DFT results

NaCl-type HgTe, at 1 GPa by TASK => density of states within about 0.2 eV of the Fermi energy 0.551 states/eV per atom, average electron speed at the Fermi level 7.997 10⁵ m/s
HgSe (P3₂21, No. 154) by r2SCAN meta-GGA (remark: doubtful: two programs disagree under PBEsol) => effective mass of electrons 0.61 m₀ [observed: HgSe (zinc blende, F-43m): electron mass 0.03 m_e]
MnIr₄CuGa₂ (P4/mmm, No. 123) by r2SCAN meta-GGA => computed E_g 0.00 eV
Y₅Ti₃Sb₈ (R3̄m, No. 166) by r2SCAN meta-GGA => formation energy per atom -0.97 eV/atom
vacancy-ordered double perovskite Rb₂MoBr₆ by DFT (PBEsol) => net magnetic moment μ 0.22 μ_B/atom
ordered Zr₀.₅Ti₀.₅O₂ (P4̄2₁m, No. 113), ε = +2% along [001], all other strain components zero by DFT (PBEsol) (remark: doubtful) => effective mass of electrons 4.58 m₀
Sr₂Ag₂SeTeF₂ (Cm, No. 8) by r2SCAN meta-GGA => formation energy per atom -2.20 eV/atom
Y₂RuZnC (P4/mmm, No. 123) by DFT (PBEsol) => C33 407.0 GPa, C44 47.39 GPa, Poisson's ratio ν_H in the Hill approximation 0.266, longitudinal sound speed in the polycrystalline material 5.684 km s⁻¹, shear sound speed (polycrystalline) 3.208 km s⁻¹, Debye temperature from elastic constants 402.1 K
LaFeC₂ (Cc, No. 9), at the lattice parameters of CeFeC₂ by PBEsol+DMFT => largest lasting magnetic moment of any d shell in the paramagnetic regime 0.648 μB, largest unscreened (instantaneous) d-shell local moment 1.845 μB, quasiparticle mass enhancement 1.775
Pb4HgTe5 (I4/mmm) by OFR2 => density of states within about 0.2 eV of the Fermi energy 0.185 states/eV per atom
CoAgCuAl5 (P3m1) by MACE-MPA-0 (machine-learned potential) => formation energy per atom -0.17 eV/atom
chalcopyrite AgInS₂ (I4̄2d, No. 122), ε = -1.5% along [110], all other strain components zero by HSE06 hybrid DFT => mean nearest-neighbor separation 2.489 angstrom, shortest S–neighbor distance in the first coordination shell 2.465 angstrom, distance from sulfur to the furthest atom in its first coordination sphere 2.562 angstrom
Cu₈InSn₂ (C2/m, No. 12) by HSE06 hybrid DFT => computed E_g 0.00 eV
Ba₂Pt₂Pd₂As₃ (I4̄m2, No. 119) by r2SCAN meta-GGA => density of states within about 0.2 eV of the Fermi energy 0.381 states/eV per atom, Voigt–Reuss–Hill shear modulus 36.99 GPa, Hill-averaged Young's modulus 98.19 GPa, C11 136.9 GPa, C12 69.70 GPa, C13 70.70 GPa
VCuSn₂ (P4/mmm, No. 123) by HSE06 hybrid DFT (remark: not the ground state; doubtful) => computed E_g 0.00 eV
Pt₅FeZn₄ (P4/mmm, No. 123) by DFT-LDA (remark: doubtful: it includes the strain energy of another functional's geometry) => formation energy per atom -0.49 eV/atom
SrMg₅P₄ (P3̄m1, No. 164) by LDA (VWN) => computed E_g 1.15 eV
Cu₂CdSiS₄ (Aem2, No. 39) by PET-OMat-S (machine-learned potential) => average volume per atom 20.0 Å3/atom [observed: Cu2CdSiS4 (Pmn21): volume 19.24 Å³/atom (diffraction)]
TiPtNiMg (F4̄3m, No. 216) by SevenNet-0 (machine-learned potential) (remark: without LO-TO splitting) => ω_max(Γ) 292 cm-1
La4IrSeS2 (P2/m) by r2SCAN meta-GGA => formation energy per atom -1.98 eV/atom
ordered In₀.₅Sc₀.₅N (P3̄m1, No. 164) by HSE06 hybrid DFT => computed E_g 2.09 eV
C4H9PO4Se (Pc) by r2SCAN+D3(BJ) => average volume per atom 11.0 Å3/atom
PdAgZnCd (F4̄3m, No. 216) by optB88-vdW => density of states within about 0.2 eV of the Fermi energy 0.324 states/eV per atom, average electron speed at the Fermi level 11.67 10⁵ m/s
La3Si2 (P4/mbm) by PET-OMat-S (machine-learned potential) (remark: without LO-TO splitting) => ω_max(Γ) 322 cm-1
ZrTiSi₃ (Cmmm, No. 65) by HSE03 => density of states within about 0.2 eV of the Fermi energy 0.409 states/eV per atom
Co4AgAl5 (P4/mmm) by PET-OMat-S (machine-learned potential) => Voigt–Reuss–Hill shear modulus 77.14 GPa, Hill-averaged Young's modulus 196.3 GPa, C11 243.2 GPa, C12 99.00 GPa, C13 108.2 GPa, C33 184.5 GPa
C₂H₇ClN₄O₄Te (P1̄, No. 2) by rVV10 => compression modulus 17 GPa
CHF₃ (P6₃, No. 173), at 8 GPa by B3PW91 => computed min. direct gap 12.95 eV
Ca₂NCl (R3̄m, No. 166), +1.5% [11̄00]/[112̄0] shear strain by TPSS => ΔE vs. the undeformed cell 0.658 meV/atom, shear stress σ_s 0.704 GPa
Ag₇Cu (P4/mmm, No. 123) by GFN1-xTB (tight binding) => Voigt–Reuss–Hill shear modulus 22.16 GPa, Hill-averaged Young's modulus 62.28 GPa, C11 138.3 GPa, C12 87.87 GPa, C13 102.7 GPa, C33 123.7 GPa
Rh₃Cd₂In (P4/mmm, No. 123) by DFT (PBEsol) => C33 210.0 GPa, C44 103.0 GPa, Poisson's ratio ν_H in the Hill approximation 0.323, longitudinal sound speed in the polycrystalline material 4.773 km s⁻¹, shear sound speed (polycrystalline) 2.439 km s⁻¹, Debye temperature from elastic constants 322.9 K
KMnCl3 (Pm-3m), at 1 GPa by r2SCAN meta-GGA => m_h* (harmonic average over directions) 1.221 m₀, maximum spin magnetic moment on a single atom 4.458 μB [observed: KMnCl3 (α, Pnma) at ambient pressure: ordered moment 4.6 μB (for Mn)]